First-principles data

Task: estimate the r2SCAN meta-GGA result for Cu2 O4 Pt1 (I41/a).
Answer: E_f -0.55 eV per atom

Q: What does optB88-vdW give for C6 Hf1 Nb1 W4 (P3m1)?
A: The E_f is -0.20 eV per atom.

Task: estimate the DFT (PBEsol) result for Al3 As3 Ga2 Sb2 (Cm).
Answer: E_f -0.27 eV per atom

Q: What does DFT-LDA give for BaSi2 (R-3m)?
A: The E_f is -0.42 eV per atom.
As measured, BaSi2 (Pnma) has a formation enthalpy of -36.6 kcal/mol (298 K).

Q: What does r²SCAN+rVV10 give for Co3 Fe4 Pt1 (P4/mmm) (remark: doubtful: it includes the strain energy of another functional's geometry)?
A: The E_f is -0.20 eV per atom.

Task: estimate the r2SCAN meta-GGA result for In1 Ni1 Sb1 Zn1 (P3m1) (remark: doubtful: it includes the strain energy of another functional's geometry).
Answer: E_f -0.16 eV per atom

Q: What does DFT-LDA give for 2H-tantalum disulfide (remark: doubtful: it includes the strain energy of another functional's geometry)?
A: The E_f is -1.24 eV per atom.
In experiments on TaS2 (P63/mmc), the formation enthalpy is -354 kJ/mol (powder, Kubaschewski's thermochemical tables).

Task: estimate the DFT-LDA result for Ba1 Co1 O1 Se1 (Cmcm) (remark: doubtful: it includes the strain energy of another functional's geometry).
Answer: E_f -1.47 eV per atom

Task: estimate the vdW-DF-C09 result for Ag1 Au2 Co1 Sn4 (P2/m) (remark: doubtful: it includes the strain energy of another functional's geometry).
Answer: E_f -0.02 eV per atom

Task: estimate the PBE+rVV10L result for In6 Mo1 Ta1 (P4/mmm) (remark: doubtful: it includes the strain energy of another functional's geometry).
Answer: E_f 0.27 eV per atom

Task: estimate the DFT-LDA result for Nb2 S7 Se1 W2 (Pm) (remark: doubtful: it includes the strain energy of another functional's geometry).
Answer: E_f -1.15 eV per atom

Q: What does MACE-MPA-0 (machine-learned potential) give for O10 Si2 Zr3 (C2/m)?
A: The E_f is -3.06 eV per atom.